[PET-MAD-S 1.6 (machine-learned potential)] rutile iridium oxide: volume = 10.6 Å³ per atom; vs observed: volume = 10.68 Å³/atom (diffraction)
[r²SCAN] HgZn2SeTe2 (No. 156), +3% biaxial strain in the (10-10) plane (remark: without LO-TO splitting): highest-frequency Γ mode without LO–TO splitting = 199 cm-1